Simulation summary

CaY₂Cu₃Si₃ in P-6m2 by DFT-r2SCAN → formation energy -0.64 eV per atom
BaAg₄S₃ in Cmcm by r²SCAN+rVV10 → formation energy -0.72 eV per atom
CaOsSi₃ in I4mm by DFT-r2SCAN → formation energy -0.42 eV per atom
CsSc4Ru2Te2 in P4/mmm by DFT-PBE → formation energy -0.88 eV per atom
BiSBr in Pnma by r²SCAN+rVV10 → formation energy -0.61 eV per atom [lab value: formation enthalpy = -168.2 kJ/mol (powder, 298 K, decomposition pressure measurements)]
NaVO₂(OH)₂ in Pnma by DFT-r2SCAN → formation energy -1.89 eV per atom
PdCu₄ in P2₁3 by DFT-PBE → formation energy 0.01 eV per atom
ThOsSi₃ in I4mm by DFT-r2SCAN → formation energy -0.69 eV per atom
CsPb₂F₅ in I4/mcm by DFT-r2SCAN → formation energy -2.61 eV per atom
Ca₂Zr₃N₄ in R-3m by DFT-r2SCAN → formation energy -1.61 eV per atom
CsLiPt₃Ga₂ in P-4m2 by DFT-PBE → formation energy -0.48 eV per atom
Pd₄As₃Te₂ in R3m by DFT-r2SCAN → formation energy -0.28 eV per atom